DFT-PBEsol run on TaW2N3 [P-6m2] (remark: without LO-TO splitting) finished: highest-frequency Γ mode without LO–TO splitting = 513 cm⁻¹
DFT (LDA) run on B1 ZrC, -1.5% biaxial strain parallel to (001) (remark: without LO-TO splitting) finished: highest-frequency Γ mode without LO–TO splitting = 496 cm⁻¹ [expt.: unstrained ZrC (Fm-3m): zone-centre TO phonon 13 THz, or 434 cm⁻¹ (zone-centre optical mode, TO and LO not distinguished)]
DFT-PBEsol run on RuSe2 [Pa-3] (remark: without LO-TO splitting) finished: highest-frequency Γ mode without LO–TO splitting = 283 cm⁻¹
DFT-PBEsol run on hexagonal La2O3, at 5 GPa (remark: without LO-TO splitting) finished: highest-frequency Γ mode without LO–TO splitting = 453 cm⁻¹ [expt.: La2O3 (P-3m1) at ambient pressure: highest zone-centre phonon 408 cm⁻¹ (single crystal, Raman spectroscopy)]